Simulation summary

mBEEF run on beta-WB (space group Cmcm) finished: cell volume per atom = 10.1 Å³ per atom [measured: WB (I41/amd): volume = 10.27 Å³/atom (diffraction)]
mBJ run on rutile O2Sn (space group P42/mnm, no. 136), +1.2% uniaxial strain along [100] finished: computed band-gap energy = 2.63 eV [measured: unstrained O2Sn (P42/mnm): band gap = 3.5 eV (approximate)]
PBEsol run on ordered Sc0.25In0.25Al0.5N (space group C2/m, no. 12), at 4 GPa finished: minimum optical phonon frequency ω_min at the Γ point (imaginary modes negative) = 167.8 cm⁻¹, average κL at 300 K = 14.44 W m-1 K-1, average κL at 300 K (isotopically pure) = 14.45 W m-1 K-1
PBEsol run on TiRuIrAl (space group F-43m) finished: highest Γ-point phonon frequency of the simulation cell = 372.1 cm⁻¹
r2SCAN run on AlCo2NiPtSi (space group I212121, no. 24), -1% biaxial strain in the (100) plane finished: minimum optical phonon frequency ω_min at the Γ point (imaginary modes negative) = 94.12 cm⁻¹
LDA run on barium phosphide Ba2P (space group Fm-3m, no. 225) finished: cell volume per atom = 35.0 Å³ per atom
r2SCAN run on K2PtCl6-type Cl6Rb2Ti finished: minimum optical phonon frequency ω_min at the Γ point (imaginary modes negative) = 42.28 cm⁻¹, average electronic part of the relative permittivity = 3.107, isotropically averaged refractive index n(λ → ∞) = 1.763, birefringence n∥ − n⊥ relative to the optic axis = 0.000
r2SCAN run on silver platinum fluoride Ag2PtF6 (space group R-3, no. 148), +2.25% shear strain between [1-100] and [0001] finished: minimum optical phonon frequency ω_min at the Γ point (imaginary modes negative) = 46.04 cm⁻¹, average electronic part of the relative permittivity = 3.050, isotropically averaged refractive index n(λ → ∞) = 1.746
PBEsol run on Pb2ZnO3 (space group Immm) finished: E_f = -0.99 eV/atom
TASK run on Br3ClF4Rb2Sc2 (space group I4mm, no. 107), -3% biaxial strain in the (001) plane finished: computed band-gap energy = 4.80 eV
LDA run on Ge4S5O3 (space group P1) finished: E_f = -0.88 eV/atom
r2SCAN run on Y-Ag-Sn compound Y2AgSn (space group Fm-3m, no. 225) finished: E_f = -0.59 eV/atom
LDA run on AgF2H (space group P63/mmc, no. 194) finished: computed minimum direct band gap = 1.277 eV
HSE06 run on chalcopyrite As2SiZn (space group I-42d, no. 122) finished: computed band-gap energy = 1.77 eV [measured: band gap = 1.7 eV]
r2SCAN run on niobium nickel germanide NbNiGe (space group P4/nmm, no. 129), on the lattice of ZrNiGe finished: resistivity ρ at 300 K = 69.6 μΩ-cm
r2SCAN run on calcium mercury fluoride Ca2HgF6 (space group Immm, no. 71), +2.4% biaxial strain in the (001) plane finished: cell volume per atom = 14.0 Å³ per atom